DFT results

| Compound | Symmetry | Case | Functional | Remark | Result | measured |
|---|---|---|---|---|---|---|
| NbRh2Al | P4/mmm | - | PET-MAD-S 1.6 (machine-learned potential) | - | volume per atom 14.6 Å3/atom | - |
| Ti₃Ru₄Ir | R3̄m | - | PET-MAD-S 1.6 (machine-learned potential) | - | lowest zone-centre optic mode frequency (negative when imaginary) 102.2 cm-1 | - |
| SiO₂ | C222₁ | uniaxial ε_[001] = +4.5%, ε_⊥ = 0 | DFT (r2SCAN) | - | n_∞ (orientational average) 1.450 | unstrained SiO2 (amorphous): refractive index = 1.46 (infrared) |
| Ta₂Mn | I4/mcm | - | DFT (r2SCAN) | - | volume per atom 16.1 Å3/atom | - |
| LuLaN₂ | R3̄m | - | DFT-PBEsol | - | bulk modulus K 151 GPa | - |
| CsNaSe | P4/nmm | - | DFT (r2SCAN) | - | volume per atom 33.7 Å3/atom | volume = 33.56 Å³/atom (diffraction) |
| LaNi₂Si | Pmmn | - | r²SCAN+rVV10 | - | E_f -0.64 eV/atom | - |
| TiMo₂Co | Imm2 | - | HSEsol | - | volume per atom 14.3 Å3/atom | - |
| InGa₃P₂As₂ | R3m | sheared by +2.25% between the [0001] and [11̄00] axes | r²SCAN+rVV10 | - | calculated smallest valence-to-conduction band gap at the same k-point 0.558 eV | - |
| KIn₄I₅ | I4/m | - | hybrid DFT (HSE06) | - | calculated bandgap 2.24 eV | - |
| NaHgSbS₄ | I4̄ | - | DFT (LDA) | - | E_f -0.39 eV/atom | - |
| NaPt₃B | P6/mmm | - | DFT (r2SCAN) | - | a 5.552 Å; c-axis lattice parameter 5.535 Å; mass density 13.91 g cm⁻³; mean nearest-neighbor separation 2.271 Å | a = 5.547, c = 5.504 Å (diffraction) |
| ScGaAl2N4 | Cmmm | - | hybrid DFT (HSE06) | - | maximum first-shell Al–neighbour separation r_max 2.108 Å | - |
| PtAuIn | Imma | - | DFT-PBEsol | without LO-TO splitting | highest phonon wavenumber at q = 0 (without LO–TO splitting) 203 cm-1 | - |
| Na₂CuGaF₆ | C2/m | - | PBEsol+D3(BJ) | - | volume per atom 13.6 Å3/atom | - |
| MgHgZn₂Se₄ | P4̄m2 | -4.5% isotropic strain within the (001) plane | r²SCAN+SOC | - | ΔE vs. the undeformed cell 21.14 meV/atom; average in-plane stress (tensile positive) -3.138 GPa | - |
| Sr₂PdH₄ | I4/mmm | - | hybrid DFT (HSE06) | doubtful: it includes the strain energy of another functional's geometry | E_f -0.62 eV/atom | - |
| 3R-InSe | - | +2.4% isotropic strain within the (0001) plane | r²SCANh | - | calculated smallest valence-to-conduction band gap at the same k-point 0.747 eV | unstrained InSe (rhombohedral, R3m): smallest direct gap = 1.35 eV |
| BiGaO3 | Pcca | +2.4% uniaxial strain along [001] | DFT (r2SCAN) | - | volume per atom 14.1 Å3/atom | - |
| Zr₂Cu₃Si | R3̄m | fixed Zr₂Rh₃Si cell | DFT-PBEsol | - | product of resistivity and electron mean free path, averaged over directions 15.80 10⁻¹⁶ Ω m²; basal-plane ρλ 17.92 10⁻¹⁶ Ω m²; ρ_0λ along c 12.77 10⁻¹⁶ Ω m² | - |
| ZrTe4 | P4/mcc | - | BEEF-vdW | - | E_f -0.54 eV/atom | - |
| SrSbO₃ | R3̄ | - | DFT (LDA) | - | calculated bandgap 1.33 eV | - |
| AlB2-type ScB₂ | - | -1.6% isotropic strain within the (0001) plane | HSE12s | - | volume per atom 9.7 Å3/atom | unstrained ScB2 (P6/mmm): volume = 10.08 Å³/atom (diffraction) |
| Mg4Mn4SnSi2Ge | I4mm | - | DFT (r2SCAN) | - | net magnetic moment μ 1.16 μ_B/atom | - |